DFT results

When HfIn2 (space group No. 123) is calculated with PBEsol, the DOS within ~0.2 eV of EF is 0.690 states/eV per atom, the average vF is 5.350 10⁵ m/s, the Voigt–Reuss–Hill shear modulus is 28.45 GPa, the Hill Young's modulus EH is 76.31 GPa, the elastic stiffness c11 is 129.1 GPa and the elastic stiffness c12 is 34.43 GPa.
When MgZn3S2Te2 (space group No. 5) (+1.6% uniaxial strain along [100], other dimensions held) is calculated with HSE06, the mean NN distance is 2.466 Å, the distance from tellurium to the closest atom in its first coordination shell is 2.645 Å and the longest Te bond length in the first coordination shell is 2.780 Å.
We ran M06-2X on MgZnO2 (space group No. 156) (+4.5% uniaxial strain along [0001]) and found that its theoretical smallest valence-to-conduction band gap at the same k-point is 6.651 eV. In the lab, MgZnO2 (alloy, P63mc) shows a band gap of 4.5 eV (film).
When tantalum digermanide (TaGe2) (space group No. 70) is calculated with PBEsol, the electron-phonon coupling constant λ is 0.609 and the electronic mean free path ℓ at 300 K is 5.184 nm.
When Co4Pd3Pt (space group I4/mmm) is calculated with r2SCAN, the volume is 13 Å3/atom.
We ran SevenNet-l3i5 (machine-learned potential) on V2Pd5Pt (space group No. 139) (remark: not the ground state) and found that its lowest zone-centre optic mode frequency (negative when imaginary) is 21.75 1/cm.
When SrNiSn2Ge (space group No. 107) is calculated with r2SCAN, the unit-cell edge length a is 4.621 Å, the unit-cell edge length c is 10.58 Å, the mass density is 6.708 g/cm3 and the mean NN distance is 2.623 Å.
We ran MACE-MPA-0 (machine-learned potential) on CuBC4N4 (space group P-43m) (-3% uniaxial strain along [001]) (remark: without LO-TO splitting) and found that its highest phonon wavenumber at q = 0 (without LO–TO splitting) is 2290 1/cm.
We ran AM05 on titanium trialuminide (TiAl3) (space group No. 123) and found that its volume is 16 Å3/atom.
When magnesium hafnate (MgHfO3) (space group No. 148) (on the lattice of CdHfO3) is calculated with r2SCAN, the theoretical bandgap is 5.2 eV.
When ScZr2N3 (space group P-3m1) is calculated with PET-MAD-S 1.6 (machine-learned potential), the elastic stiffness c44 is 169.7 GPa, the ν_VRH is 0.214, the longitudinal wave speed cL in a polycrystal is 8.052 km s⁻¹, the isotropic aggregate VS is 4.858 km s⁻¹ and the elastic Debye temperature θD is 701.5 K.
When Ba2SrSO6 (space group No. 225) is calculated with optB88-vdW (remark: without LO-TO splitting), the highest phonon wavenumber at q = 0 (without LO–TO splitting) is 696 1/cm.
When bismuth tetratitanate (Bi2Ti4O11) (space group No. 12) (-1% biaxial strain in the (001) plane) is calculated with LDA+U, the theoretical smallest valence-to-conduction band gap at the same k-point is 2.837 eV.
We ran HSE06 on Sr2CaPbTe4 (space group No. 10) and found that its theoretical bandgap is 2.8 eV.
When TiAgZn (space group P-6m2) is calculated with PBEsol, the elastic Debye temperature θD is 301.9 K.
When CdHg3SeTe3 (space group No. 38) is calculated with PBEsol+D3(BJ), the bulk elastic modulus is 49 GPa.